Computed values

| compound | space group | case | method | remark | result | measured |
|---|---|---|---|---|---|---|
| MgHg3S2Te2 | Pm, monoclinic | - | MN15 | - | calculated minimum direct energy gap 1.474 eV | - |
| Cs2OsO2F4 | C2/m | - | OFR2 | - | calculated minimum direct energy gap 1.282 eV | - |
| SrRh2P2 | P3221, trigonal | - | HSE06 | - | calculated minimum direct energy gap 0.648 eV | - |
| CuHg2GaSe4 | I-4, tetragonal | shear strain of +2.25% between the [110] and [001] directions | HISS+SOC | - | calculated minimum direct energy gap 0.829 eV; strain-induced change in total energy 1.458 meV atom⁻¹; stress in shear 0.834 GPa | - |
| RbLi2BiBr3Cl3 | P1, triclinic | (100) biaxial strain, ε = +0.5% | HISS | - | calculated minimum direct energy gap 4.863 eV | - |
| SiSSe | C2/m, monoclinic | biaxially strained by -4.5% in the (001) plane, cell otherwise fixed | HSE06+D3 | - | calculated minimum direct energy gap 3.625 eV; strain-induced change in total energy 24.47 meV atom⁻¹; mean in-plane normal stress in the tension-positive convention -3.289 GPa | - |
| Ac2YTl3Te6 | C2/m, monoclinic | (010) biaxial strain, ε = +2% | RS-DDH | - | calculated minimum direct energy gap 2.204 eV | - |
| Zn4SSeTe2 | Cm | +3% uniaxial strain along [010] | DD-r²SCANH | - | calculated minimum direct energy gap 1.538 eV | - |
| Ca2VN3 | C2/c, monoclinic | constrained to the Ca2NbN3 lattice | HSE06 | - | calculated minimum direct energy gap 1.633 eV | - |
| LiZn2AlO4 | I-42m, tetragonal | - | r²SCAN+D3(BJ) | - | calculated minimum direct energy gap 3.114 eV | - |
| half-Heusler VCoSn | F-43m | - | DD-RSH-CAM | - | calculated minimum direct energy gap 1.208 eV | - |
| K2LiGaF6 | Fm-3m | - | r²SCANh | - | calculated minimum direct energy gap 8.637 eV | - |
| Al3P2As | C222, orthorhombic | at a pressure of 3 GPa | r2SCAN | - | calculated minimum direct energy gap 1.774 eV | - |
| K4ZnSb2 | R-3m | -1% biaxial strain in the (10-10) plane | HSE06 | - | calculated minimum direct energy gap 1.520 eV; strain-induced change in total energy 0.841 meV atom⁻¹; mean in-plane normal stress in the tension-positive convention -0.318 GPa | - |
| CaBiO2I | I4mm, tetragonal | - | HSE06 | - | calculated minimum direct energy gap 3.159 eV; 50th-percentile optical transition energy 7.260 eV | - |
| germanium carbide (GeC) | P42/mnm, tetragonal | - | LAK | - | calculated minimum direct energy gap 2.954 eV | - |
| Sr2STe | R3m, rhombohedral | - | HSE06 | - | calculated minimum direct energy gap 2.978 eV | - |
| Si7C | P-4m2, tetragonal | biaxially strained by -2.4% in the (110) plane, cell otherwise fixed | LAK | doubtful: the gap is so narrow that the bands may be crossed or inverted | calculated minimum direct energy gap 0.047 eV | - |
| Mo3WO12 | Cm, monoclinic | (001) biaxial strain, ε = -2.4% | r2SCAN | - | calculated minimum direct energy gap 1.039 eV | - |
| InSnF5 | Immm | +1.5% biaxial strain in the (001) plane, other dimensions held | r2SCAN | - | calculated minimum direct energy gap 3.369 eV | - |
| Al2SnSe | I-42d, tetragonal | - | DSH | - | calculated minimum direct energy gap 1.647 eV | - |
| Mg4SeTe3 | R3m, rhombohedral | constrained to the Mg4STe3 lattice | PBEsol | - | calculated minimum direct energy gap 1.959 eV | - |
| KNa2P | Pmmn, orthorhombic | (001) biaxial strain, ε = +1.5% | RS-DDH | - | calculated minimum direct energy gap 1.094 eV | - |
| MgZn3S4 | P-4m2, tetragonal | - | QSGW | - | calculated minimum direct energy gap 4.522 eV | Zn0.75Mg0.25S (alloy, P63mc): band gap = 3.95 eV (film, 300 K, optical transmission) |